{"formula": "vacancy-ordered double perovskite Rb2PdCl6", "xc": "r²SCAN+rVV10", "mean atomic volume [A^3/atom]": 26.2, "measured": "volume = 27.69 Å³/atom (diffraction)"}
{"formula": "SrHfO3", "sg": "R-3", "xc": "r2SCAN meta-GGA", "mean atomic volume [A^3/atom]": 14.8}
{"formula": "Hf3Zr2Pb2C4", "sg": "R-3m, rhombohedral", "xc": "r2SCAN meta-GGA", "mean atomic volume [A^3/atom]": 16.5}
{"formula": "Zr2N2Te", "sg": "I4/mmm, tetragonal", "xc": "r²SCAN+rVV10", "mean atomic volume [A^3/atom]": 17.3}
{"formula": "NiCl3", "sg": "P-1, triclinic", "xc": "r²SCAN+rVV10", "mean atomic volume [A^3/atom]": 20.7}
{"formula": "Eu3TlO", "sg": "Pm-3m, cubic", "xc": "r2SCAN meta-GGA", "mean atomic volume [A^3/atom]": 25.6}
{"formula": "NaH2PO4", "sg": "Fdd2, orthorhombic", "xc": "HSE06 hybrid DFT", "mean atomic volume [A^3/atom]": 10.3, "measured": "NaH2PO4 (P21/c): volume = 10.51 Å³/atom (diffraction)"}
{"formula": "HfIr3", "sg": "Pm-3m", "xc": "DFT (PBE)", "mean atomic volume [A^3/atom]": 15.6, "measured": "volume = 15.23 Å³/atom (diffraction)"}
{"formula": "MnFe6ZnC", "sg": "I-4m2", "xc": "r2SCAN meta-GGA", "mean atomic volume [A^3/atom]": 11.5}
{"formula": "VMoO5", "sg": "P4/n", "xc": "HSE06+D3", "mean atomic volume [A^3/atom]": 12.8, "measured": "volume = 13.30 Å³/atom (diffraction)"}
{"formula": "Ca4NiO5", "sg": "R-3m, rhombohedral", "xc": "r2SCAN meta-GGA", "mean atomic volume [A^3/atom]": 12.6}
{"formula": "BiHfO3F", "sg": "Pc, monoclinic", "xc": "HSE06 hybrid DFT", "mean atomic volume [A^3/atom]": 14.1}